Simulation summary

orthorhombic ordered ScSe₀.₂₅S₀.₇₅ (Cmmm); PET-OMAD-S (machine-learned potential); VRH shear modulus G 52.89 GPa; isotropic Young's modulus in the Voigt–Reuss–Hill (VRH) scheme 134.0 GPa; Hill-averaged Poisson ratio 0.267; vL (polycrystal) 6.317 km s⁻¹; vt (polycrystal) 3.563 km s⁻¹; Debye temperature (elastic) 452.9 K
rhombohedral Nb₃Ru₄In (R-3m); optB88-vdW; DOS near EF (about ±0.2 eV) 0.999 states/eV per atom
tetragonal Nb₃Au₂ (I4/mmm), (001) plane strained biaxially by +1%, remaining dimensions unchanged; SCAN; DOS near EF (about ±0.2 eV) 0.658 states/eV per atom
K2Au2TiTe4 (C222); PET-MAD-S 1.6 (machine-learned potential); B0 26 GPa
orthorhombic Zr₂WReS₈ (Pmm2); r2SCAN+rVV10; DOS near EF (about ±0.4 eV) 0.360 states/eV per atom
Be3Zn3S4Te2 (P3m1), +0.75% biaxial strain in the (0001) plane; DFT-r2SCAN; cell volume per atom 19.9 Å3/atom
trigonal ordered Hg₀.₃₇₅Zn₀.₆₂₅S₀.₆₂₅Se₀.₃₇₅ (P3m1), (0001) biaxial strain, ε = +1%; SOGGA; cell volume per atom 22.6 Å3/atom
MgSn2Bi2 (Cmc21); PET-MAD-S 1.6 (machine-learned potential) (remark: doubtful); formation energy per atom 0.04 eV per atom
monoclinic SnBr₂I₂ (C2/c), under an applied pressure of 0.5 GPa; HSE06+D3(BJ); computed min. direct gap 3.016 eV
tetragonal MnGaGe (P4/nmm), (001) biaxial strain, ε = +3.6%; DFT-PBEsol; DOS near EF (about ±0.2 eV) 0.819 states/eV per atom; spin polarization near the Fermi level -60.52 %; max. atomic spin moment ms 1.674 μ_B; E_MCA (positive: easy axis, negative: easy plane) 0.044 meV/atom; MAE density (easy axis if positive) 0.463 MJ/m³; orbital magnetic moment of the most magnetic element 0.022 μ_B [experiment: unstrained MnGaGe (Cu2Sb type, P4/nmm): ordered moment 1.66 μB (for Mn, M(I) site)]
monoclinic NaMnO₂ (P2/c); DFT-PBEsol; conduction-band effective mass 1.66 mₑ
Ag2SbGaTe4 (Aem2); PET-MAD-S 1.6 (machine-learned potential); highest zone-center phonon frequency of the computed cell 207.9 cm⁻¹; ΔE relative to the Fmm2 configuration 40.34 meV/atom
tetragonal YAu₅Al₂ (I4/mmm); DFT (LDA); DOS near EF (about ±0.2 eV) 0.379 states/eV per atom
MnBiAsO5 (P-1); SevenNet-l3i5 (machine-learned potential); cell volume per atom 14.6 Å3/atom
monoclinic ZrW₂NbC₄ (C2/m), (001) biaxial strain, ε = +0.8%; PET-OMat-S (machine-learned potential); ΔE vs. the undeformed cell 2.515 meV/atom; half-trace of the in-plane stress tensor (compression negative) 4.542 GPa
hcp Cr (P6₃/mmc); DFT-r2SCAN; DOS near EF (about ±0.2 eV) 1.249 states/eV per atom; Fermi velocity averaged over the Fermi surface 3.655 10⁵ m/s; energy relative to the body-centred cubic (bcc) structure 466.7 meV/atom
tetragonal FeCo₂Ni (I-4m2); DFT (LDA); cell volume per atom 10.2 Å3/atom
monoclinic AuAsS₄ (C2/c); DFT (LDA); conduction-band effective mass 0.87 mₑ
monoclinic C₂MgN₂Se₂ (P2₁/c); LAK; computed min. direct gap 3.876 eV
hexagonal Nb₂RuAg₃ (P6₃/mmc); HISS; DOS near EF (about ±0.4 eV) 0.667 states/eV per atom; second-order elastic constant C11 218.8 GPa; second-order elastic constant C12 246.2 GPa; second-order elastic constant C13 94.81 GPa; second-order elastic constant C33 235.0 GPa; second-order elastic constant C44 29.54 GPa
monoclinic Al₃BN₂Sb₂ (Pm); r2SCAN+D3(BJ); formation energy per atom -0.34 eV per atom
rhombohedral B₅AlN₄P₂ (R3), (0001) biaxial strain, ε = +1%; TASK (remark: doubtful); conduction-band effective mass 0.68 mₑ
tetragonal Co₂Pt₃Ni₂ (I4mm), uniaxially strained by +2.4% along [110], zero transverse strain; SevenNet-0 (machine-learned potential); ΔE vs. the undeformed cell 5.060 meV/atom; axial stress under uniaxial loading (tensile positive) 5.164 GPa
AgNi6Au (P4/mmm); PET-OMat-S (machine-learned potential); VRH shear modulus G 67.72 GPa; isotropic Young's modulus in the Voigt–Reuss–Hill (VRH) scheme 180.1 GPa; second-order elastic constant C11 230.1 GPa; second-order elastic constant C12 149.9 GPa; second-order elastic constant C13 149.5 GPa; second-order elastic constant C33 229.4 GPa
Zr2CoAs2 (P63/mmc); DFT-r2SCAN; B0 143 GPa
hexagonal Hf₂FeN (P6₃/mmc); WC; DOS near EF (about ±0.2 eV) 0.428 states/eV per atom; spin polarization near the Fermi level -2.01 %; max. atomic spin moment ms 1.004 μ_B
palmierite-type Sr₃V₂O₈, uniaxially strained by +1.5% along [1-100]; DD-PBE0; computed energy gap 6.08 eV [experiment: unstrained Sr3V2O8 (R-3m): band gap 3.45 eV (powder, 295 K, UV-visible diffuse reflectance)]
CoPtPdNi5 (P4/mmm), -1% uniaxial strain along [110]; PBEsol+DMFT; largest local d moment surviving at long times in the paramagnet 1.551 μ_B; highest instantaneous on-site magnetic moment of the d electrons 1.852 μ_B
tetragonal Ti₄CoRh (P4/mmm); PBEsol+DMFT; largest local d moment surviving at long times in the paramagnet 0.307 μ_B; highest instantaneous on-site magnetic moment of the d electrons 1.645 μ_B; quasiparticle mass enhancement factor m*/mb 1.309
CaCu2ZnO4 (Pmmm); rev-vdW-DF2; reflectivity at 589 nm 18.28 %; real part of the complex refractive index at 589 nm 1.686; absorption index k at 589 nm 1.019; real part of the complex refractive index at 193 nm 1.448; absorption index k at 193 nm 1.049
tetragonal HgAl₂O₄ (P-42m); DFT-PBEsol; VRH shear modulus G 34.31 GPa; isotropic Young's modulus in the Voigt–Reuss–Hill (VRH) scheme 92.88 GPa; second-order elastic constant C11 131.0 GPa; second-order elastic constant C12 104.6 GPa; second-order elastic constant C13 79.10 GPa
Al2Cu (I41/amd); N12-SX; DOS near EF (about ±0.2 eV) 0.265 states/eV per atom